In the lab, YNbO4 (C2/c) shows a band gap of 4.55 eV (monoclinic fergusonite, powder, UV-vis diffuse reflectance). fergusonite YNbO4 (C2/c) was studied in DD-RSH-CAM, where its calculated largest energy gap near the Fermi level equals 6.282 eV and its calculated occupied-unoccupied gap equals 6.282 eV.